DFT results

crystal	symmetry	case	experimental value	theory	remark	result
MoSe2, doped with 10^19.3 cm⁻³ Nb, grown at 1100 °C with anion share 0.75	-	-	-	our DFT code (r2SCAN)	in holes, at the solubility limit	log10 of the doping limit in cm⁻³ 21.01
BaGd2NiO5	Immm	neutral O vacancy	-	r2SCAN+U	-	net moment change per monovacancy (ΔM_vac) 0.00 μB
ZrO2: monoclinic ZrO2 with 2 Cl and 1 F added, and 2 O removed, in charge state +1, structure c04901	-	-	-	our DFT code (PBEsol)	-	E − E_start -1.60 eV
SnInIr	P4/nmm	-	-	r²SCAN	-	magnetization M 0.00 μB per atom
MgAl₂S₄ (magnesium thioaluminate)	I-4	-	MgAl2S4 (Pnma): band gap 4.14 eV (single crystal, 300 K, optical energy gap)	r²SCAN	-	calculated smallest valence-to-conduction band separation at the same k-point 3.95 eV
InBa₃N	Pm-3m	-	-	PBE	-	density ρ 5.13 g/cm3; decomposition energy (negative if stable) 79 meV atom⁻¹; cohesion energy 3.01 eV atom⁻¹; Fermi-level density of states 1.37 per eV per atom
TaRhMg₂O₆	R3	Li_{Mg}	-	r²SCAN	-	room-temperature linewidth of the acceptor emission band 0.61 eV; Huang–Rhys parameter S of the defect center 13.3
LaScSi	P4/nmm	-	-	PBE	-	atomic volume 25.4 Å³/atom
F|Si2|CN at +2% strain with 20×10¹² holes per cm²	-	-	-	our DFT code (LDA, rigid bands)	-	ΔE_g (Stark) 4 meV; gate voltage V_g -3.87 V; SiO₂-equivalent thickness of the total gate capacitance 1.80 nm
VBaN₂	P4/nmm	-	-	r²SCAN	-	magnetization M 0.00 μB per atom
YRhZn	Pnma	(100) surface	-	r2SCAN+rVV10	-	work function Φ 3.06 eV
BiBO₃ (bismuth orthoborate)	Pna2₁	-	-	r²SCAN	-	magnetization M 0.00 μB per atom
AlRu₂Gd₂	C2/c	-	-	r²SCAN	-	formation energy -0.45 eV atom⁻¹
InP doped with cadmium to a concentration of 1.1×10¹⁵ cm⁻³ at a strain of +0.6%	-	-	-	effective-mass theory with HSE06 parameters and dopant level	the next with an even envelope	energy splitting to the next level 29.0 meV
ordered Cd₁.₅Zn₁.₅B₂O₆	R3	-	-	a learned potential, on a structure that the potential relaxed and DFT didn't	-	V_MLIP (MLIP-relaxed geometry, not DFT-relaxed) 11.32 Å³/atom; energy of formation ΔE_f from a machine-learned interatomic potential at the geometry optimized with that potential rather than DFT -2.104 eV atom⁻¹; energy relative to competing phases from a machine-learning potential, on a geometry optimized with the potential but not with DFT 34 meV atom⁻¹
three-coordinated nitrogen in 6-nm-thick HfO₂ on top of 1.28-nm-thick SiO₂	-	-	-	HSE06 trap levels in a multiphonon trap-assisted tunnelling and Tsu-Esaki device model	-	log₁₀ of the leakage current density through the gate stack in A/cm² -6.27
beryllium-doped BAs with a dopant concentration of 10^18.75 cm⁻³, grown at 900 °C and anion share 1	-	-	-	HSE (25% exact exchange, 33% in cubic BN) defect energies in mass action	-	base-10 logarithm of the hole concentration per cm³ 18.75; log10 of the solid solubility limit in atoms/cm³ 18.97; supersaturation (μ − μ_sat) -0.104 eV
magnesium-doped CuGaS₂ containing 39 mol% CuAlS₂, with a dopant concentration of 10^19 cm⁻³, grown at 400 °C with anion and copper shares of 1 and 1 respectively	-	-	-	VASP (PBEsol)	-	base-10 logarithm of the hole concentration per cm³ 20.13; log10(compensating charge concentration [cm^-3]) 16.66; supersaturation (μ − μ_sat) 0.0808 eV
Rb2ZrO3	C2/m	-	-	r2SCAN+rVV10	-	formation energy -2.64 eV atom⁻¹
AcGdLa₂O₆	Pm	-	-	r²SCAN	-	magnetization M 0.00 μB per atom
surface with H–Si(NH)–S–Si–Cl dimers subjected to +0.5% strain	-	-	-	VASP (PBE, half hole)	-	ΔE_B(N 1s) -1.56 eV; Si 2p binding energy shift of the left atom 0.67 eV
BaMg3PbBiF	P4/nmm	ion: Mg, by: vacancy	-	the learned potential PET-MAD (on structures that it relaxed and DFT didn't)	-	vacancy-mediated Mg migration barrier (MLIP) 0.51 eV
zinc-blende beryllium sulphide	-	-	-	r2SCAN+rVV10	-	magnetization M 0.00 μB per atom
ordered BeTe₀.₅Se₀.₅	P-4m2	-	-	HSE06+D3	-	calculated smallest valence-to-conduction band separation at the same k-point 2.50 eV; density ρ 4.97 g/cm3; decomposition energy (negative if stable) 40 meV atom⁻¹
Sr3EuRhO6	R-3c	-	-	the free ion's multiplets	-	300 K effective moment of the f-block ion in the free-ion limit 3.1 μB
zinc-doped GaP with a dopant concentration of 10^15.5 cm⁻³, grown at 600 °C and anion share 0.7	-	-	-	VASP (PBEsol)	an upper limit	log10(compensating charge concentration [cm^-3]) 12
CdBeSiSe4	I-4	neutral Cd vacancy	-	r2SCAN+rVV10	-	net moment change per monovacancy (ΔM_vac) 2 μB
zinc aluminate spinel	-	-	-	r²SCAN	-	hole self-trapping energy 0.22 eV; energy of the self-trapped hole level above the valence band maximum 0.99 eV
CaUO4	R-3m	-	-	r²SCAN	-	bulk modulus B 154 GPa
Ir₃YB₂	P6/mmm	(10-11) facet	-	r²SCAN	-	surface formation energy 1.97 J/m2
Rb2S	Pnma	-	-	r2SCAN+rVV10	-	magnetization M 0.00 μB per atom
Al₆Th₂Tb	P6/mmm	-	-	r²SCAN	-	density ρ 6.27 g/cm3; decomposition energy (negative if stable) 34 meV atom⁻¹; Fermi-level density of states 0.37 per eV per atom